Calculated properties

| Crystal | Space group | System | experimental value | Theory | Result |
|---|---|---|---|---|---|
| monoclinic Li9BN4 | C2/c | - | - | r²SCAN | net magnetic moment μ 0.00 Bohr magnetons per atom |
| tetragonal SrCu2GeS4 | I-42m | - | SrCu2GeS4 (trigonal): band gap 2.8 eV | HSE | calculated E_gap 1.99 eV |
| tetragonal HfNiPdZn | P4/nmm | - | - | r²SCAN | mass per unit volume 11.50 g/cm³; crystal binding energy relative to isolated atoms 4.69 eV per atom; DOS(EF) 0.602 per eV per atom |
| Sc3NiCuSi | P21/m | no spin | - | r²SCAN | calculated E_gap 0.00 eV |
| orthorhombic CrV2O5 | Cmc21 | - | - | r²SCAN+U | net magnetic moment μ 0.75 Bohr magnetons per atom |
| orthorhombic AsSeS | Fdd2 | - | - | r²SCAN | volume 27.6 Å³ per atom |
| cubic Au3Zn | Pm-3m | - | - | r²SCAN | mass per unit volume 16.36 g/cm³; formation energy with respect to competing phases 25 meV per atom; crystal binding energy relative to isolated atoms 3.06 eV per atom; DOS(EF) 0.30 per eV per atom |
| hexagonal LuTa3B8 | P6/mmm | - | - | r²SCAN | net magnetic moment μ 0.00 Bohr magnetons per atom |
| trigonal Hf5Ge3Te4 | P-3m1 | - | - | r²SCAN+rVV10 | formation energy per atom -0.85 eV per atom |
| monoclinic CsKAs2O6 | P21 | - | - | r²SCAN | formation energy per atom -1.66 eV per atom |
| Ti2CuAlB5 | Cmcm | - | - | r²SCAN | modulus of rigidity 192 GPa; elastic modulus (E) 447 GPa |
| hexagonal KBaSb | P63/mmc | - | - | BEEF-vdW | volume 40.5 Å³ per atom |
| monoclinic TaBr5 | C2/m | - | - | HSE | calculated min. direct gap 3.00 eV |
| hexagonal CsCr3Te3 | P63/m | - | - | GGA-PBE | formation energy per atom -0.40 eV per atom |
| cubic MnH2 | Fm-3m | - | - | r²SCANh | volume 6.9 Å³ per atom |
| hexagonal Ti6CoGa2 | P-62m | - | - | GGA-PBE | volume 16.0 Å³ per atom |
| tetragonal Ca2Bi | I4/mmm | - | - | HSE | calculated min. direct gap 0.72 eV |
| K2Cu9S8 | Immm | - | - | r²SCAN | mass per unit volume 4.44 g/cm³; formation energy with respect to competing phases 12 meV per atom; crystal binding energy relative to isolated atoms 3.67 eV per atom; DOS(EF) 0.54 per eV per atom |
| hexagonal KAu3S2 | P63mc | - | - | HSEsol | volume 27.8 Å³ per atom |
| AgSbO3 | Fd-3m | - | optical gap 2.3 eV (at room temperature, by spectroscopic ellipsometry, on a polished pressed pellet) | evGW0 from r²SCAN | minimum vertical QP gap in eigenvalue-only self-consistent GW with fixed W (evGW0) 2.84 eV |
| orthorhombic Ge2SeS3 | P2221 | - | - | r²SCAN | mass per unit volume 3.51 g/cm³; formation energy with respect to competing phases 10 meV per atom; crystal binding energy relative to isolated atoms 3.56 eV per atom |
| rhombohedral MgZr5V4F30 | R-3 | - | - | r²SCAN+U | volume 16.4 Å³ per atom |
| tetragonal YNiPtSnSi | P4/nmm | - | - | r²SCAN | net magnetic moment μ 0.00 Bohr magnetons per atom |
| thortveitite-type In2Si2O7 | - | - | - | GGA-PBE | calculated min. direct gap 2.71 eV |
| Ba2Ti2Fe2As4O | I4/mmm | - | volume 20.16 Å³/atom (298 K, diffraction) | r²SCAN | volume 20.7 Å³ per atom |
| orthorhombic CsTl2VO4 | Imm2 | - | - | r²SCAN+rVV10 | mass per unit volume 6.49 g/cm³; formation energy with respect to competing phases 14 meV per atom; crystal binding energy relative to isolated atoms 4.64 eV per atom |
| cubic Gd3SnC | Pm-3m | - | - | r²SCAN | formation energy per atom -0.69 eV per atom |
| LiCaFeF6 | P-31c | - | - | r²SCAN+U | volume 12.3 Å³ per atom |
| Ti3Ni3GaSi2 | P-62m | pair: Ga Si | - | PET-OMATPES, in a cluster expansion on structures that the potential relaxed and DFT didn't | critical temperature for disordering predicted by a machine-learned interatomic potential's cluster expansion 815 K; antisite fraction at 1000 K from an MLIP-based cluster expansion 33.1 %; E_ord (MLIP-CE) 15 meV per atom |
| monoclinic RhNbI7 | C2/m | - | - | HSE | calculated min. direct gap 1.11 eV |
| rhombohedral LiYCdTe3 | R3m | - | - | r²SCAN+rVV10 | volume 30.6 Å³ per atom |
| YAgTe2 | R-3m | - | - | HSE | calculated E_gap 1.52 eV |